We ran DFT-LDA on Ni3Ga (space group Pm-3m) and found that its net magnetic moment is 0.00 μB per atom. Measurements on Ni3Ga (Pm-3m) find a saturation moment per atom of 0.029 μB (doped with 0.1 at.% Fe; printed per Fe atom, magnetization). We ran r²SCAN on tetragonal Ru2ScP2 (space group I4/mmm) (remark: without LO-TO splitting) and found that its highest zone-center phonon frequency is 504 cm⁻¹. When NbNiCuAl (space group F-43m) (on the lattice of ZrNiCuAl) is calculated with GGA-PBEsol, the density of states within about 0.2 eV of the Fermi level is 0.610 states/eV per atom, the mean Fermi velocity is 3.619 10⁵ m/s and the largest spin moment on one atom is 0.000 μB. We ran r²SCAN on orthorhombic NiTaTi (space group Fmmm) and found that its density of states within about 0.2 eV of the Fermi level is 0.989 states/eV per atom, its Drude plasma energy (mean over directions) is 3.476 eV and its resistivity times mean free path, ρλ (mean over directions) is 11.81 10⁻¹⁶ Ω m². We ran DFT-LDA on monoclinic AlV (space group P2_1/m) and found that its density of states within about 0.2 eV of the Fermi level is 0.723 states/eV per atom and its mean Fermi velocity is 2.608 10⁵ m/s. We ran r²SCAN on tetragonal CuSiP2 (space group I-42d) and found that its lowest optical phonon at the zone centre (negative if imaginary) is 108.6 cm⁻¹. When tetragonal Pt2Nb2Sr (space group I4/mmm) is calculated with r²SCAN, the calculated band gap is 0.00 eV. We ran SevenNet-0 (machine-learned potential) on SnGe4S2Te3 (space group Cm) (remark: doubtful: it relaxed to a cell whose proportions differ from the given one's by over 8%) and found that its shear modulus (Hill average) is 15.68 GPa, its Young's modulus (Hill average) is 39.95 GPa, its Poisson's ratio (Hill average) is 0.274, its longitudinal speed of sound in a polycrystal is 3.112 km/s, its transverse speed of sound in a polycrystal is 1.736 km/s and its elastic Debye temperature is 191.1 K. We ran DFT-LDA on BiTe (space group Fm-3m) (on the lattice of InTe) (remark: without LO-TO splitting) and found that its highest zone-center phonon frequency is 142 cm⁻¹. When BiTe (P-3m1) is measured, the highest zone-centre phonon is 128 cm⁻¹ (film, Raman at room temperature). When orthorhombic CoLi3O4 (space group Cmmm) is calculated with SevenNet-l3i5 (machine-learned potential) (remark: not the ground state), the lowest optical phonon at the zone centre (negative if imaginary) is 150.8 cm⁻¹. We ran r²SCAN on rhombohedral AlInN2 (space group R-3m) (+3.6% biaxial (0001) strain at constant perpendicular cell length) and found that its energy relative to the unstrained cell is 43.38 meV/atom and its mean in-plane stress, positive in tension is 17.45 GPa. When orthorhombic BiCa2Sb2 (space group Immm) (under biaxial strain of -1.2% in the (100) plane) is calculated with rev-vdW-DF2, the density of states within about 0.2 eV of the Fermi level is 0.428 states/eV per atom, the energy relative to the unstrained cell is 1.660 meV/atom and the mean in-plane stress, positive in tension is -0.736 GPa.